First-principles data

Crystal  Method  Average volume per atom [A^3/atom]  lab value
CrB-type NiPr  r2SCANh  22.2  volume = 22.06 Å³/atom (diffraction)